| Crystal | Space group | System | Theory | Remark | Result | experimental value |
|---|---|---|---|---|---|---|
| SrSc2SnO6 | R32 | - | DFT (PBEsol) | - | formation energy -2.80 eV per atom | - |
| BaSr2Zr3O9 | P4/mmm | - | r2SCAN meta-GGA | - | density 5.578 g/cm³; mean distance to the nearest neighbour 2.249 Å; lattice constant a 4.169 Å; lattice constant c 12.51 Å; mean distance from the Zr site to its 6 nearest neighbours 2.085 Å | - |
| Ag2ZnGeS4 | I-4 | +1.5% biaxial strain in the (001) plane | DFT-LDA | - | strain normal to the (001) plane -2.265 % | - |
| AgAlOSe | Pmm2 | at 1 GPa | PBE+D3(BJ) | - | volume 22.8 Å³ per atom | - |
| Cd2Zn3SeTe4 | Imm2 | - | PET-MAD-S 1.6 (machine-learned potential) | - | volume 29.8 Å³ per atom | - |
| Sr2HfPbO6 | P4/m | - | MACE-MPA-0+D3(BJ) (machine-learned potential) | - | formation energy -2.78 eV per atom | - |
| Ni4AgCuSn2 | P4/mmm | -1% uniaxial strain along [100] | DFT (PBEsol) | - | density of states within about 0.2 eV of the Fermi level 0.578 states/eV per atom; energy relative to the unstrained cell 0.149 meV/atom; uniaxial stress, positive in tension -0.544 GPa | - |
| w-boron nitride | - | +1.5% (0001) biaxial strain | GW (G0W0@PBE) | - | calculated smallest direct gap 9.921 eV | BN (hexagonal (layered), P63/mmc): smallest direct gap 6.42 eV (film, 300 K, photocurrent excitation spectroscopy) |
| FeNi4W3O16 | C2 | - | PBE+U | - | volume 10.9 Å³ per atom | - |
| Sn3S5Se | P3m1 | -2.25% equibiaxial strain in (0001), other strain components zero | HSE06@PBE | - | calculated band gap 1.25 eV | - |
| cubic lead titanate | - | - | r2SCAN meta-GGA | doubtful: it includes the strain energy of another functional's geometry | energy relative to the R3m structure 17.69 meV/atom | - |
| MgLi2 | Fd-3m | -1% (001) biaxial strain | SevenNet-0 (machine-learned potential) | - | energy relative to the unstrained cell 0.460 meV/atom; mean in-plane stress, positive in tension -0.375 GPa | - |
| ScSbSeTe2 | Cm | - | PET-OMat-S (machine-learned potential) | - | formation energy -0.72 eV per atom | - |
| In5P2As3 | Imm2 | - | PET-MAD-S 1.6 (machine-learned potential) | - | elastic Debye temperature 247.6 K | - |
| CdFeTe2 | P-4m2 | +3% (001) biaxial strain | DFT (PBE) | - | largest spin moment on one atom 3.051 μB; energy relative to the unstrained cell 6.575 meV/atom; mean in-plane stress, positive in tension 1.174 GPa | - |
| MnCo4Ni3 | P-4m2 | - | PET-OMat-S (machine-learned potential) | - | shear modulus (Hill average) 88.47 GPa; Young's modulus (Hill average) 226.0 GPa; elastic constant C11 239.2 GPa; elastic constant C12 128.8 GPa; elastic constant C13 139.1 GPa; elastic constant C33 230.1 GPa | - |
| CdSnSe2 | P-6m2 | P = 1.5 GPa | rVV10 | - | density of states within about 0.2 eV of the Fermi level 0.393 states/eV per atom | - |
| TiPtS4 | P2/m | - | LAK | doubtful: it includes the strain energy of another functional's geometry | formation energy -0.91 eV per atom | - |
| O3-NaScO2 | R-3m | +1.2% axial strain in the [0001] direction | PET-MAD-S 1.6+D3(BJ) (machine-learned potential) | - | volume 11.5 Å³ per atom | unstrained NaScO2 (R-3m): volume 11.77 Å³/atom (diffraction) |
| HfTiMo2Si8 | Pm | - | r2SCAN meta-GGA | - | lattice constant a 7.078 Å; lattice constant b 3.529 Å; lattice constant c 7.283 Å; density 6.039 g/cm³; mean distance to the nearest neighbour 2.490 Å; β of the conventional cell 103.6 ° | - |
| Sr3SSe2 | P-6m2 | - | PET-OMat-S+D3(BJ) (machine-learned potential) | - | bulk modulus 45 GPa | - |
| tetragonal TaRu | - | -2% (001) biaxial strain | DFT-LDA | - | volume 15.0 Å³ per atom | unstrained TaRu (P4/mmm): volume 15.37 Å³/atom (diffraction) |
| SnSiGe2 | Pmm2 | P = 1 GPa | GFN1-xTB (tight binding) | - | volume 25.2 Å³ per atom | - |
| Au2PdSn | P-6m2 | - | DFT (PBE) | doubtful | mean Fermi velocity 7.261 10⁵ m/s | - |